DFT (r2SCAN) gives YNiAl4 (Cmcm, No. 63) a calculated bandgap energy of 0.00 eV.
hybrid DFT (HSE06) gives Ba2GaSe4 (P2_1/c, No. 14) a calculated bandgap energy of 1.91 eV. Measurements on it find a band gap of 1.63 eV (UV/vis/NIR diffuse reflectance).
hybrid DFT (HSE06) gives Rb3La2UTe6 (C2/m, No. 12) a calculated bandgap energy of 1.42 eV.
DFT (r2SCAN) gives Mg16Al12Si (Cm) a calculated bandgap energy of 0.00 eV.
hybrid DFT (HSE06) gives TlRhCl6 (C2, No. 5) a calculated bandgap energy of 2.87 eV.
hybrid DFT (HSE06) gives InVF3 (Pm-3m, No. 221) a calculated bandgap energy of 2.28 eV.
hybrid DFT (HSE06) gives Ba5H4S2 (R-3m, No. 166) a calculated bandgap energy of 0.00 eV.
DFT (r2SCAN) gives La2Fe12Si7 (P-6, No. 174) a calculated bandgap energy of 0.00 eV.
hybrid DFT (HSE06) gives TbFe3(BO3)4 (R32, No. 155) (remark: 4f levels left out) a calculated bandgap energy of 3.78 eV.
r2SCAN+U gives Fe10OF19 (Amm2, No. 38) a calculated bandgap energy of 0.77 eV.
r2SCAN+rVV10 gives Ba8NiRh2 (C2/m, No. 12) a calculated bandgap energy of 0.00 eV.
hybrid DFT (HSE06) predicts that Pd2RuSe2 (Ibam, No. 72) has a calculated bandgap energy of 0.00 eV.
hybrid DFT (HSE06) predicts that Er(IO3)3 (P2_1/c, No. 14) (remark: 4f levels left out) has a calculated bandgap energy of 5.14 eV.
DFT (r2SCAN) gives LaZn3As3 (R-3, No. 148) a calculated bandgap energy of 0.97 eV.
hybrid DFT (HSE06) gives C8H12N6O6 (P2_1/c, No. 14) a calculated bandgap energy of 1.51 eV.
hybrid DFT (HSE06) gives Mg2Ni3Si (P63/mmc) a calculated bandgap energy of 0.00 eV.
hybrid DFT (HSE06) predicts that Ni2PdPtTe6 (R3, No. 146) has a calculated bandgap energy of 0.00 eV.
hybrid DFT (HSE06) gives AuInSe2 (P-1, No. 2) a calculated bandgap energy of 1.58 eV.
DFT (r2SCAN) gives Ni3Zn2Al (P4/mmm, No. 123) a calculated bandgap energy of 0.00 eV.
DFT (r2SCAN) predicts that LaIrPN (P4/nmm) has a calculated bandgap energy of 0.00 eV.
hybrid DFT (HSE06) predicts that Gd2Sc2Ge2C (I4/mmm, No. 139) has a calculated bandgap energy of 0.00 eV.
hybrid DFT (HSE06) predicts that La2CdO4 (C2/m, No. 12) has a calculated bandgap energy of 3.74 eV.
hybrid DFT (HSE06) gives Ba4CePd3O12 (C2/m, No. 12) a calculated bandgap energy of 3.42 eV.
hybrid DFT (HSE06) gives Rh2Pt5Cu2 (C2/m, No. 12) a calculated bandgap energy of 0.00 eV.
DFT (r2SCAN) gives Hf2Se3 (R-3, No. 148) a calculated bandgap energy of 0.00 eV.
DFT (r2SCAN) predicts that ScCuSi3 (P2/m, No. 10) has a calculated bandgap energy of 0.00 eV.
hybrid DFT (HSE06) gives AuHf3N2 (P6_3/mmc, No. 194) a calculated bandgap energy of 0.00 eV.
hybrid DFT (HSE06) gives Rb3Pr2HoTe6 (C2/m) (remark: 4f levels left out) a calculated bandgap energy of 1.92 eV.
hybrid DFT (HSE06) gives C8H9BrF3NO (P1, No. 1) a calculated bandgap energy of 5.27 eV.
hybrid DFT (HSE06) gives SiO2 (P-1, No. 2) a calculated bandgap energy of 7.63 eV. In experiments on SiO2 (amorphous, fused silica), the band gap is 9.0 eV (298 K).
hybrid DFT (HSE06) gives CuP3O9 (P2_12_12_1, No. 19) a calculated bandgap energy of 2.47 eV.
r2SCAN+rVV10 predicts that Ba2BeZrS5 (Cmc2_1, No. 36) has a calculated bandgap energy of 1.22 eV.